Simulation summary

We ran r²SCAN+rVV10 on TaNbCo [Fmmm] and found that its heat of formation is -0.1 eV/atom.

When In2AuNb [P4/mmm] is calculated with LDA, the heat of formation is -0.1 eV/atom.

We ran vdW-DF-cx on Ca2Nb2O7 (calcium pyroniobate) [C2/m] (remark: doubtful: it includes the strain energy of another functional's geometry) and found that its heat of formation is -3.2 eV/atom. In experiments on Ca2Nb2O7 (P21), the formation enthalpy is -3346 kJ/mol (298.15 K).

When TiVGe [I4/mmm] is calculated with vdW-DF-C09 (remark: doubtful: it includes the strain energy of another functional's geometry), the heat of formation is -0.6 eV/atom.

We ran PBEsol on TaBiSr2O6 [C2/m] and found that its heat of formation is -2.6 eV/atom.

We ran TM on Sn2Pb3SeTe4 [R-3m] and found that its heat of formation is -0.4 eV/atom.

When Ca8N2Bi2TeSe [Amm2] is calculated with HSE06, the heat of formation is -1.3 eV/atom.

When CaKP [P-62m] is calculated with r²SCAN, the heat of formation is -0.6 eV/atom.

We ran r²SCAN on NaSrSb [F-43m] and found that its heat of formation is -1.0 eV/atom.

We ran PBEsol on NiFe2Si [F-43m] and found that its heat of formation is -0.3 eV/atom.

We ran LDA on Ir3Cr [P2/m] (remark: not the ground state; doubtful: it includes the strain energy of another functional's geometry) and found that its heat of formation is -0.1 eV/atom.

When In2Ca3Ge [Cmmm] is calculated with PBEsol, the heat of formation is -0.5 eV/atom.

We ran SOGGA on Pt3WMg2 [P4/mmm] and found that its heat of formation is -0.6 eV/atom.

We ran HSE06 on B3GaP4 [P3m1] and found that its heat of formation is -0.3 eV/atom.

We ran PET-OMat-S (machine-learned potential) on Nb2WTaP4 [Fmm2] and found that its heat of formation is -0.8 eV/atom.

We ran HSE06 on CaNi2Al [R-3m] (remark: doubtful: it includes the strain energy of another functional's geometry) and found that its heat of formation is -0.4 eV/atom.

We ran RPA@PBEsol on Co3Pt [Pm-3m] (remark: doubtful: it includes the strain energy of another functional's geometry) and found that its heat of formation is -0.1 eV/atom.

When LiInK2TeSe [I2_12_12_1] is calculated with LDA, the heat of formation is -0.9 eV/atom.

We ran LDA on GaIn6P4As3 [R3m] (remark: doubtful: it includes the strain energy of another functional's geometry) and found that its heat of formation is -0.2 eV/atom.

We ran PBEsol on GaAlZn3CdNa2O8 [P1] and found that its heat of formation is -1.8 eV/atom.

We ran PBEsol on Ti3Te2Se [R32] and found that its heat of formation is -0.9 eV/atom.

When In2CuTi2Zr [I4/mmm] is calculated with BEEF-vdW, the heat of formation is -0.1 eV/atom.

We ran SOGGA on InZn2Ti3 [Cmmm] and found that its heat of formation is -0.2 eV/atom.

When TiCdNa2O4 [I-4] is calculated with r²SCAN, the heat of formation is -2.3 eV/atom.